Calculated properties

| Compound | Symmetry | experiment | Method | Lattice parameter a [Å] | Cell length b [Å] | c lattice constant [Å] |
|---|---|---|---|---|---|---|
| CsSmGeSe4 | P212121 | a = 6.707, b = 7.067, c = 18.334 Å (298 K, diffraction, on the paper's own axes) | r²SCAN+D3 | 6.728 | 7.079 | 18.296 |